DFT results

Formula	Symmetry	Case	observed	Method	Remark	Result
BaSrHf2O6 (barium strontium hafnium oxide)	Amm2	-	-	DFT (LDA)	-	longest distance from Sr to its first shell of neighbours 2.908 Å
SnGeTi2O8	P3	-	-	HSEsol	-	calculated band gap 5.4 eV
ZrTi3Si3Ge	Pm	-	-	DFT-PBEsol	-	lattice constant a 5.082 Å; lattice constant b 3.685 Å; lattice constant c 6.636 Å; density 5.234 g/cm³; mean distance to the nearest neighbour 2.521 Å; β of the conventional cell 90.66 °
NbN (niobium nitride)	P63mc	-	NbN (phase not stated): formation enthalpy -59 kcal/mol (298 K)	SevenNet-l3i5 (machine-learned potential)	-	energy of formation -0.7 eV/atom
Pb4S3Se	Pmmm	-3.6% isotropic strain within the (001) plane	-	PET-OMat-S (machine-learned potential)	-	energy relative to the unstrained cell 21.42 meV/atom; mean in-plane stress, positive in tension -3.617 GPa
tetragonal perovskite barium titanate	-	under an applied pressure of 2 GPa	BaTiO3 (P4mm) at ambient pressure: volume 12.86 Å³/atom (diffraction)	PET-OMAD-S (machine-learned potential)	-	volume 13 Å³/atom
In2PAs	I-42d	-	-	GFN1-xTB (tight binding)	-	volume 27 Å³/atom
NaMnO2 (sodium manganese dioxide)	P-1	-3% isotropic strain within the (001) plane	unstrained NaMnO2 (C2/m): volume 10.70 Å³/atom (diffraction)	MACE-MPA-0+D3(BJ) (machine-learned potential)	-	volume 11 Å³/atom
Zr3Ti5Si8 (zirconium titanium silicide)	Pmm2	under an applied pressure of 2 GPa	-	MACE-MPA-0 (machine-learned potential)	-	volume 16 Å³/atom
K4ZnCSe	R3m	-3% isotropic strain within the (0001) plane	-	DFT (r2SCAN)	-	calculated band gap 0.2 eV
cubic BaNbO3	-	-	-	AM05	-	density of states within about 0.2 eV of the Fermi level 0.243 states/eV per atom
LiSbHf2O6	I-42m	under an applied pressure of 8 GPa	-	DFT-PBEsol	-	hole mass (harmonic mean over directions) 1.123 m_e
HgPbSTe	R3m	-	-	DFT-PBEsol	-	volume 31 Å³/atom
Mn2CoPdSb2	R3m	-	-	PET-OMat-S (machine-learned potential)	-	shear modulus (Hill average) 39.12 GPa; Young's modulus (Hill average) 104.5 GPa; elastic constant C11 155.5 GPa; elastic constant C12 82.34 GPa; elastic constant C13 78.24 GPa; elastic constant C33 163.4 GPa
double perovskite Ca2TiSiO6	-	uniaxial strain ε = -1.2% along [001]	-	DFT-PBE	-	energy relative to the unstrained cell 1.430 meV/atom; uniaxial stress, positive in tension -3.456 GPa
InF3 (indium fluoride)	Pm-3m	-	-	DFT-PBE	-	mean electron mass 0.40 m_e
Hf2TiSe6 (hafnium titanium selenide)	P-3m1	+1.6% isotropic strain within the (11-20) plane	-	PBE+D3(BJ)	-	volume 24 Å³/atom
YScSi2O7	C2	-2% isotropic strain within the (001) plane	-	CHGNet 0.3.0 (machine-learned potential)	-	energy relative to the unstrained cell 5.658 meV/atom; mean in-plane stress, positive in tension -3.670 GPa
CaCdAsI	Pmm2	uniaxial strain ε = +3% along [001]	-	DFT-PBEsol	-	longest distance from Cd to its first shell of neighbours 2.538 Å; mean transverse strain -1.188 %
Pd3Nb2S8	Pbam	-2.25% biaxial strain in the (001) plane, other dimensions held	-	rev-vdW-DF2	-	calculated smallest direct gap 0.858 eV
InGaPAs	Cm	-	-	MACE-MPA-0+D3(BJ) (machine-learned potential)	-	volume 24 Å³/atom
CsGaS2-mC16	-	+1.2% isotropic strain within the (001) plane	unstrained CsGaS2 (C2/c): volume 30.83 Å³/atom (diffraction)	RPBE	-	volume 37 Å³/atom
R8 Si	R-3	-2% biaxial strain in the (0001) plane	unstrained Si (diamond cubic, Fd-3m): highest zone-centre phonon 520 cm⁻¹ (single crystal, micro-Raman)	SCC-DFTB (tight binding)	without LO-TO splitting	top optical phonon 500 cm-1
AuO2 (gold dioxide)	Cmcm	-	-	r²SCAN+rVV10	-	volume 13 Å³/atom
Sr2HfPbO6	Fm-3m	-	-	DFT-PBE	-	volume 15 Å³/atom
CdHgTe2 (cadmium mercury telluride)	P4/mmm	-	-	LAK	-	density of states within about 0.2 eV of the Fermi level 0.470 states/eV per atom; mean Fermi velocity 5.744 10⁵ m/s
ScTeCl	-	atomically thin sheet, uniaxially strained by +1% along a shortest lattice vector	-	HSEsol	-	ionization energy 7.6 eV
rhombohedral SbI3	R-3	-0.5% biaxial strain in the (0001) plane	unstrained SbI3 (R-3): band gap 2.2 eV	HSE06@PBE	-	calculated smallest direct gap 2.605 eV
Ta2WMoSi8 (tantalum tungsten molybdenum silicide)	Cmm2	-1% isotropic strain within the (100) plane	-	DFT-PBE	-	volume 14 Å³/atom
In2Ga3AlAs6 (indium gallium aluminum arsenide)	P1	+1.2% isotropic strain within the (001) plane	-	DFT-PBEsol	doubtful: it relaxed to a cell whose proportions differ from the given one's by over 8%	energy relative to the unstrained cell 2.971 meV/atom; mean in-plane stress, positive in tension 1.667 GPa
rock-salt NaBr	Fm-3m	-	volume 26.64 Å³/atom (diffraction)	r²SCAN+D3(BJ)-ATM	-	volume 26 Å³/atom
ilmenite-type MnGeO3	R-3	at 20 GPa	-	WC	-	net moment 0.0 μB/atom